{"compound": "monoclinic Y8Ti4Sn3SiO28", "space_group": "P2/m", "method": "r2SCANh", "calculated band-gap energy (incl. SOC) [eV]": 4.35, "density [g/cc]": 5.55, "ΔE vs. competing phases [meV per atom]": 27}
{"compound": "rhombohedral Rb3K3Zn4Sn3Se13", "space_group": "R3m", "method": "r2SCAN+rVV10", "net spin moment [μB per atom]": 0.00}
{"compound": "PtGeTe", "space_group": "P213", "method": "r2SCAN+rVV10", "E_form [eV atom⁻¹]": -0.48}
{"compound": "monoclinic RbNaTiO3", "space_group": "C2/c", "method": "r2SCAN", "E_form [eV atom⁻¹]": -2.67}
{"compound": "BaMo(PO4)2", "space_group": "P-1", "method": "r2SCAN+U", "E_form [eV atom⁻¹]": -2.70}
{"compound": "hexagonal Dy3WO6(BO3)", "space_group": "P63", "method": "HSE06", "remark": "4f levels left out", "calculated band gap E_g [eV]": 4.87}
{"compound": "tetragonal Cs2InCl5", "space_group": "P4/mmm", "method": "r2SCAN+rVV10", "V/N [Å³/atom]": 34.4}
{"compound": "monoclinic RbYBr4", "space_group": "C2/c", "method": "HSE06", "calculated band gap E_g [eV]": 5.15}
{"compound": "hexagonal MgTa2N3", "space_group": "P63/mcm", "system": "Li interstitial (Li_i)", "method": "a hydrogen-like model (on r2SCAN's band mass)", "remark": "a hydrogen-like estimate", "defect donor level below the conduction band edge [eV]": 0.00, "distance of the deepest charge transition level from the closer band edge [eV]": 0.00}
{"compound": "C11b Zr2Pd", "method": "r2SCAN", "V/N [Å³/atom]": 20.0, "measured": "volume = 19.87 Å³/atom (diffraction)"}
{"compound": "orthorhombic ZnAlON", "space_group": "Pca21", "method": "r2SCAN", "net spin moment [μB per atom]": 0.00}
{"compound": "monoclinic La5Ru2", "space_group": "C2/c", "method": "r2SCAN", "V/N [Å³/atom]": 30.1}